Calculated properties

DFT (LDA) run on KTaO3 (Amm2) finished: formation energy from the elements = -3.02 eV/atom [measured: KTaO3 (perovskite, Pm-3m): formation enthalpy -2.919 eV/atom (powder, calorimetry)]
DFT-PBEsol run on Zr3Mn (P4/mmm) (remark: doubtful: it includes the strain energy of another functional's geometry) finished: formation energy from the elements = 0.01 eV/atom
SCAN run on HfSiO4 (F-43m) (remark: doubtful: it includes the strain energy of another functional's geometry) finished: formation energy from the elements = -3.32 eV/atom [measured: HfSiO4 (I41/amd): formation enthalpy -2050 kJ/mol, or -3.542 eV/atom (powder, 298 K, drop solution calorimetry)]
DFT-PBE run on MoTi3Ge4 (R3) finished: electronic DOS in a window of about ±0.2 eV centered on the Fermi energy = 0.761 states/eV per atom
DFT-PBE run on Zr3Si5C8 (P-4) finished: hole effective mass mh* harmonically averaged over directions = 0.720 m0
DFT (r2SCAN) run on Sr2HfZrS2O4 (I4/m) finished: calculated lowest direct bandgap = 3.106 eV
DFT-PBE run on HfSi2O6 (C222), at p = 12 GPa finished: calculated lowest direct bandgap = 4.900 eV
DFT-PBE run on AlNbO4 (P-4m2) (remark: without LO-TO splitting) finished: highest Γ-point phonon frequency = 709 1/cm
PBE+D4 run on SrZnAsF (P4/nmm) finished: me* = 0.22 m0
DFT (r2SCAN) run on pseudobrookite-type MgTi2O5, (100) plane strained biaxially by +1% finished: E(ε) − E(0) = 1.666 meV per atom, ⟨σ∥⟩ (tension positive) = 2.622 GPa
DFT (r2SCAN) run on AgCrS2 (R3m), ferromagnetic order finished: largest local magnetic moment (spin contribution) = 2.821 μ_B [measured: AgCrS2 (R3m): ordered moment 2.66 μB (for Cr, at 1.5 K, by neutron diffraction, on a powder)]
SevenNet-l3i5 (machine-learned potential) run on hcp Co (P63/mmc), -3% biaxial strain in the (0001) plane (remark: without LO-TO splitting) finished: highest Γ-point phonon frequency = 256 1/cm
DFT-PBE run on VSbO5 (Amm2) finished: formation energy from the elements = -1.65 eV/atom
r2SCAN0 run on YTaO4 (P-4m2) finished: calculated Eg = 5.00 eV [measured: YTaO4 (phase not stated): optical gap 5.1 eV (absorbance spectrum)]
PBE0+D4 run on Ca5CdO6 (Cm) finished: calculated lowest direct bandgap = 4.658 eV
SevenNet-l3i5 (machine-learned potential) run on HfNbCN (P4/mmm) (remark: without LO-TO splitting) finished: highest Γ-point phonon frequency = 550 1/cm